Simulation summary

Task: estimate the rMS-RPBEl result for TiNiCo2 (P4/mmm) (at 2.5 GPa).
Answer: total magnetic moment per atom 0.5 μB per atom

Q: What does DFT (PBEsol) give for α-TeVO₄ (+1% (100) biaxial strain)?
A: The total magnetic moment per atom is 0.2 μB per atom.

Q: What does v2-sregTM give for Cr₃CP (Cmcm) (ferromagnetically ordered)?
A: The total magnetic moment per atom is 0.4 μB per atom.

Q: What does BLYP give for the Ir-Ni compound IrNi₅ (Cmmm)?
A: The total magnetic moment per atom is 0.6 μB per atom.

Task: estimate the r2SCAN meta-GGA result for VTi₂Si₂C₅ (P3m1).
Answer: total magnetic moment per atom 0.1 μB per atom

Task: estimate the DFT (PBEsol) result for KCoF₃ (potassium cobalt trifluoride) (P4/mmm) (ε_[001] = -0.75%, uniaxial).
Answer: total magnetic moment per atom 0.0 μB per atom

Q: What does DFT (PBEsol) give for the Co-Fe compound CoFe (C2/m) (remark: doubtful)?
A: The total magnetic moment per atom is 0.3 μB per atom.
Experiment gives CoFe (Pm-3m) a net moment of 2.42 μB/atom (at room temperature, by vibrating sample magnetometry, on an annealed powder).

Q: What does r2SCAN meta-GGA give for barium lanthanum iron oxide (BaLa₂FeO₆) (R3̄) (remark: doubtful)?
A: The total magnetic moment per atom is 0.2 μB per atom.

Task: estimate the r2SCAN meta-GGA result for HfZnMn (I4mm) (remark: doubtful: it relaxed to a cell whose proportions differ from the given one's by over 8%).
Answer: total magnetic moment per atom 0.0 μB per atom

Q: What does rev-vdW-DF2 give for CuAs₂O₆ (P1̄) (ε_[010] = -2.4%, uniaxial)?
A: The total magnetic moment per atom is 0.1 μB per atom.

Task: estimate the HSE06 hybrid DFT result for lanthanum manganese oxide (La₂MnO₄) (Fmmm).
Answer: total magnetic moment per atom 0.7 μB per atom

Q: What does HSE06 hybrid DFT give for the Pt-Co-Al compound Pt₃Co₃Al₂ (Pmmm)?
A: The total magnetic moment per atom is 0.7 μB per atom.

Q: What does LDA+U give for iron nickel manganese oxide (FeNiMn₂O₆) (R3) (at the lattice parameters of FeNiTi₂O₆)?
A: The total magnetic moment per atom is 1.2 μB per atom.

Task: estimate the r2SCAN meta-GGA result for the Nb-Fe-Ir compound NbFeIr₂ (P4/mmm).
Answer: total magnetic moment per atom 0.6 μB per atom

Task: estimate the HSE06 hybrid DFT result for GdNbO₄ (gadolinium niobate) (I4₁/a) (+1.2% (001) biaxial strain).
Answer: total magnetic moment per atom 1.2 μB per atom

Q: What does HSE06 hybrid DFT give for CdFe₂O₄ (cadmium ferrite) (Imma) (at the lattice parameters of MgFe₂O₄)?
A: The total magnetic moment per atom is 0.0 μB per atom.

Q: What does DFT-LDA give for MnPdSeS₃ (Cm)?
A: The total magnetic moment per atom is 0.4 μB per atom.

Q: What does DFT (PBEsol) give for Ti4Nb4W4CoCu3 (P-43m)?
A: The total magnetic moment per atom is 0.1 μB per atom.

Task: estimate the DFT-LDA result for the Co-Al compound Co₅Al₄ (I4/mmm) (-3% (001) biaxial strain).
Answer: total magnetic moment per atom 0.2 μB per atom

Task: estimate the DFT (PBEsol) result for barium manganese oxide (Ba₂MnO₃) (P3̄m1) (under an applied pressure of 4 GPa).
Answer: total magnetic moment per atom 0.8 μB per atom

Task: estimate the DFT (PBEsol) result for the Ta-Cr-Ir compound TaCrIr₆ (P4/mmm).
Answer: total magnetic moment per atom 0.1 μB per atom

Task: estimate the HSE06 hybrid DFT result for Sb₂CrO₂S₃ (I4/mmm) (magnetic moments reversed on every other (101) plane).
Answer: total magnetic moment per atom 0.0 μB per atom

Task: estimate the HSE06 hybrid DFT result for Ti2AuAl (I4/mmm) (on the lattice of Hf2AuAl).
Answer: total magnetic moment per atom 0.5 μB per atom

Task: estimate the HSE12s result for the V-Pt-Ga compound VPtGa (Cmcm) (ε_[010] = -3%, uniaxial).
Answer: total magnetic moment per atom 0.0 μB per atom